Compound  Symmetry  System  Theory  Remark  Volume [Å³/atom]  measured
Cr3Pt  P63/mmc  -  DFT (r2SCAN)  -  12.5  Cr3Pt (Pm-3n): volume 13.08 Å³/atom (diffraction)
MgPb  Pmma  +1.5% (001) biaxial strain  MACE-MPA-0 (machine-learned potential)  -  26.5  -
Sb4NBr  P3m1  -  optB88-vdW  -  26.8  -
Ba2FeSnO6  Cmmm  -  DFT (PBEsol)  -  13.2  -
ordered In0.75Ga0.25N  P3m1  [0001] axis strained uniaxially by -0.8%  DFT (PBE)  -  15.0  -
ordered Ga0.5Al0.5N  P3m1  -1% (0001) biaxial strain  DFT (PBEsol)  -  10.8  -
Ag2Ta8O21  C2/m  -  DFT (r2SCAN)  -  11.3  -
Pb3S2Se  I4/mmm  -  DFT (PBE)  -  28.1  -
Cs2RbVF7  P4/mbm  -  PBE+U  -  20.9  -
B8N7P  Pm  [010] axis strained uniaxially by -1.6%  PET-MAD-S 1.6 (machine-learned potential)  -  6.5  -
Sr2NCl  R-3m  -4.5% (0001) biaxial strain  DFT (PBEsol)  -  21.1  unstrained Sr2NCl (R-3m): volume 22.81 Å³/atom (diffraction)
CoNiSi4  R-3m  -1.5% uniaxial strain along [0001]  PET-OMat-S (machine-learned potential)  -  12.9  -
TaTi3Si4  Pmmm  +2.4% (100) biaxial strain  DFT (LDA)  -  14.6  -
PbSnTe2  Pmm2  -  DFT (PBE)  -  34.5  -
Cu2AuCl3  P-3m1  -  PBE+D3  -  18.1  -
ordered InTe0.5Se0.5  P3m1  -  rev-vdW-DF2  -  32.9  -
Chevrel phase Mo6InS8  -  -  DFT (r2SCAN)  -  18.6  -
B2 CoFe  Pm-3m  -  RPBE  -  11.9  volume 11.66 Å³/atom (diffraction)
wurtzite GaAs  P63mc  -  GFN1-xTB (tight binding)  -  24.1  GaAs (F-43m): volume 22.59 Å³/atom (diffraction)
Sr5Fe2BiO10  I4/mmm  -  PBE+U  -  14.7  -
Au2BrI  R3m  -  DFT (PBE)  -  32.8  -
ReCl6  R-3  -1% uniaxial strain along [0001]  DFT (LDA)  doubtful  21.2  -
SrZrO2Br2  P4mm  -  PET-OMat-S+D3(BJ) (machine-learned potential)  -  20.2  -
LiCrNbO4  Imma  -  revPBE  -  11.3  -
CuInPI  I212121  -  PET-OMat-S (machine-learned potential)  -  27.8  -
Li2TaNbO6  R-3  [0001] axis strained uniaxially by +4.5%  MACE-MPA-0+D3(BJ) (machine-learned potential)  -  11.0  -
Cs6OCl4  R-3c  +1% (0001) biaxial strain  MACE-MPA-0 (machine-learned potential)  -  41.4  unstrained Cs6OCl4 (R-3c): volume 38.18 Å³/atom (diffraction)
rock-salt GeSe  Fm-3m  -  SevenNet-l3i5 (machine-learned potential)  -  23.0  GeSe (Pnma): volume 22.57 Å³/atom (diffraction)
Zr5CuPb3  P63/mcm  +0.5% biaxial strain in the (0001) plane  MACE-MPA-0 (machine-learned potential)  -  22.4  -
Mg2HgO3  P-3m1  -  DFT (PBEsol)  -  10.9  -
MnP-type NiSi  -  +1.6% (001) biaxial strain  PET-OMat-S (machine-learned potential)  -  12.3  unstrained NiSi (Pnma): volume 12.10 Å³/atom (diffraction)
Sr2ZrNbO6  P4/mmm  pressure: 4 GPa  SevenNet-0 (machine-learned potential)  -  13.9  -